Computed values

- monoclinic Bi₂Sb₂S₃Te₃ in Cm, biaxial ε∥ = -1%, (010) plane: PBE+D3(BJ) unit-cell parameter a 19.29 Å, b 4.163 Å, c 7.071 Å, crystal density 6.723 g/cm3, mean NN distance 2.817 Å, minimum first-shell distance around Sb 2.670 Å
- monoclinic SnGeS₂Se₂ in Pm: PBE+D3(BJ) unit-cell parameter a 5.868 Å, b 3.635 Å, c 6.309 Å, crystal density 5.102 g/cm3, mean NN distance 2.528 Å, lattice parameter β (conventional cell) 90.11 deg
- orthorhombic cobalt monoaluminide (CoAl) in Pmm2, -1.5% uniaxial deformation along [001]: DFT-PBE unit-cell parameter a 3.130 Å, b 4.006 Å, c 7.788 Å, crystal density 5.844 g/cm3, mean NN distance 2.429 Å, minimum first-shell distance around Al 2.385 Å [experiment: unstrained Co0.4989Al0.4989 (alloy, B2, Pm-3m): density = 6000 kg/m³ (polycrystal)]
- orthorhombic TaZrSiGe in Pmm2, biaxial ε∥ = +1%, (010) plane: DFT-PBEsol unit-cell parameter a 3.762 Å, b 7.567 Å, c 4.820 Å, crystal density 9.025 g/cm3, mean NN distance 2.653 Å, minimum first-shell distance around Zr 2.708 Å
- trigonal GaIn₃Te₄ in P3m1, biaxial ε∥ = -1%, (0001) plane: r²SCAN+D3(BJ) unit-cell parameter a 4.210 Å, c 17.72 Å, crystal density 5.645 g/cm3, mean NN distance 2.743 Å, minimum first-shell distance around Ga 2.608 Å, largest Ga–ligand distance in the first coordination shell 2.712 Å
- marcasite-type ruthenium diphosphide in Pnnm, +3% uniaxial deformation along [100]: DFT-r2SCAN unit-cell parameter a 5.265 Å, b 5.865 Å, c 2.867 Å, crystal density 6.115 g/cm3, mean NN distance 2.297 Å, minimum first-shell distance around Ru 2.362 Å [experiment: RuP2 (Pnnm): a = 5.117, b = 5.891, c = 2.871 Å (diffraction, on the paper's own axes); unstrained RuP2 (loellingite, Pnnm): density = 6.256 g/cm³ (298 K)]
- monoclinic Mn₅PrSr₄O₁₅ in C2/m: PBE+U unit-cell parameter a 16.47 Å, b 5.480 Å, c 6.712 Å, lattice parameter β (conventional cell) 105.9 deg
- rhombohedral SnPbS₂ in R3̄m: DFT-PBEsol unit-cell parameter a 4.113 Å, c 20.17 Å, crystal density 6.576 g/cm3, mean NN distance 2.892 Å [experiment: SnPbS2 (teallite, Pnma): density = 6.36 g/cm³ (measured specific gravity)]